Computed values

[r2SCAN] Fe1 Ni1 P1 (P-62m): net magnetization = 0.00 μB/atom
[r2SCAN] Al1 Hf1 Ni1 (P-62m): rigidity modulus = 79 GPa, elastic modulus = 203 GPa
[r2SCAN] Li4 O4 Ta1 (I4/m): bulk modulus B0 = 83 GPa
[r2SCAN] NaLaO2 (I41/amd): ρ = 4.90 g/cm3, signed distance to the hull of all other phases (positive above) = -68 meV/atom, cohesive energy of the solid = 5.56 eV per atom
[r2SCAN] half-Heusler ScPtBi: structural energy difference, ZrBeSi prototype minus this structure = 356 meV/atom
[r2SCAN+rVV10] Ho4AlS2 (Cmcm), (012) surface: γ_surf = 1.27 J m⁻²
[r2SCAN+U] Gd2TiO5 (Pnma): ρ = 6.59 g/cm3, signed distance to the hull of all other phases (positive above) = -25 meV/atom
[r2SCAN+U] Mo1 Nb2 O6 (P2/c): E_f = -2.63 eV per atom
[r2SCAN+rVV10] GaS (gallium(II) sulfide) (R-3m): net magnetization = 0.00 μB/atom
[r2SCAN+U] Fe15O16 (P-1) (remark: the magnetic order is undecided): net magnetization = 0.19 μB/atom
[r2SCAN+rVV10] As1 Ba1 In1 (Pnma): net magnetization = 0.00 μB/atom
[r2SCAN] Fe1 Ga3 V12 (Pmmm): volume per atom = 13.2 Å^3/atom
[HSE06] Cu4 Mn1 Se4 (R-3m): computed E_gap = 0.00 eV
[r2SCAN+rVV10] MgCdTe2 (P-4m2): net magnetization = 0.00 μB/atom
[r2SCAN] thortveitite-type scandium disilicate, without spin polarization: rigidity modulus = 78.3 GPa, elastic modulus = 204 GPa [observed: Sc2Si2O7 (beta (type C), C2/m): Young's modulus 229 GPa (ceramic, 300 K, nanoindentation)]
[r2SCAN] Al3 Mn1(112) slab (Cmcm): γ_surf = 1.17 J m⁻²
[r2SCAN] L10 NiPt (P4/mmm): bulk modulus B0 = 234 GPa
[r2SCAN+U] TiO2 (titania) (P-31m): volume per atom = 10.2 Å^3/atom [observed: TiO2 (P42/mnm): volume 10.40 Å³/atom (diffraction)]
[r2SCAN] Sr2Rh (Fm-3m): E_f = -0.12 eV per atom
[r2SCAN] Ge2 Pt4 Sr1 (P4_2/mnm): net magnetization = 0.00 μB/atom
[r2SCAN+D4] rhombohedral antimony tritelluride: computed E_gap = 0.36 eV [observed: band gap 0.2 eV (layered quintuple-layer structure, scanning tunneling spectroscopy)]
[r2SCAN] CaBe2Ge2-type SrPd2Sb2: E_f = -0.83 eV per atom
[r2SCAN+rVV10] Ga2 Ge1 Se1(112) slab (I-42d): γ_surf = 0.88 J m⁻²
[r2SCAN] anti-K2NiF4-type Ca4Sb2O: ρ = 3.90 g/cm3, signed distance to the hull of all other phases (positive above) = -71 meV/atom, cohesive energy of the solid = 4.18 eV per atom